Computed values

When tetragonal Ti3Ag2Al4 (space group I4/mmm) is calculated with r2SCAN meta-GGA, the V/N is 16.2 Å³ per atom.
We ran r2SCAN+rVV10 on Cd14SnSe16 (space group Cmm2) and found that its V/N is 28.5 Å³ per atom.
When 4H-AlN (space group P63mc) is calculated with r2SCAN meta-GGA, the V/N is 10.4 Å³ per atom.
When SiSe2 (Ibam) is measured, the volume is 28.25 Å³/atom (diffraction). When monoclinic SiSe2 (space group C2/c) is calculated with HSE06+D3, the V/N is 25.5 Å³ per atom.